At the r2SCAN0 level, cubic sodium chlorate shows an ε∞ of 2.22. As measured, NaClO3 (P213) has an electronic permittivity of 2.26 (square of refractive index, labelled sodium D line).
At the PBE+D3 level, BaGd2ZnO5 in Pnma, #62 shows an ε∞ of 4.83.
According to DFT (PBE), zinc-blende InP in F-43m has an ε∞ of 11.9. When InP (F-43m) is measured, the electronic permittivity is 9.61.
According to DFT (PBEsol), Y3Ga5O12 (YGG) in Ia-3d, #230 has an ε∞ of 4.20. As measured, it has an electronic permittivity of 3.72 (garnet).
At the DFT (PBEsol) level, rutile titanium(IV) oxide shows an ε∞ of 7.88. In experiments on it, the electronic permittivity is 7 (rutile).
At the BLYP level, eulytite-type bismuth orthogermanate shows an ε∞ of 4.41. In the lab, Bi4Ge3O12 (I-43d) shows an electronic permittivity of 4.33 (at room temperature, by infrared reflectivity, on a single crystal).
At the PBE+D3 level, 1T-zirconium disulphide shows an ε∞ of 10.1. In the lab, it shows an electronic permittivity of 9.23 (CdI2 type, in the basal plane, 298 K, infrared reflectance).
At the r2SCAN meta-GGA level, PbF2 (lead difluoride) in Fm-3m, #225 (at the r2SCAN+D4 geometry) shows an ε∞ of 3.16. In experiments on PbF2 (Fm-3m), the electronic permittivity is 2.9 (fluorite, approximate value).
According to DFT (PBE), orthorhombic YFO has an ε∞ of 11.5.
At the PBE+D3 level, monoclinic neodymium dititanate in P2_1, #4 shows an ε∞ of 5.51.
At the revPBE level, rock-salt calcium monosulfide shows an ε∞ of 4.85.
According to BLYP, rock-salt lithium iodide has an ε∞ of 3.79. In experiments on it, the electronic permittivity is 3.8.
At the PBE+U level, scheelite-type lead molybdenum oxide shows an ε∞ of 5.07.
According to HSE06 hybrid DFT, FeBr2 (iron dibromide) in P-3m1, #164 (at the r²SCAN equilibrium geometry) (remark: on the structure from r²SCAN) has an ε∞ of 3.73.
According to DFT (PBE), CdCl2-type cobalt dichloride has an ε∞ of 5.46.
According to PBE0, alpha-calcium difluoride has an ε∞ of 2.10. As measured, CaF2 (Fm-3m) has an electronic permittivity of 2.056 (at visible frequencies).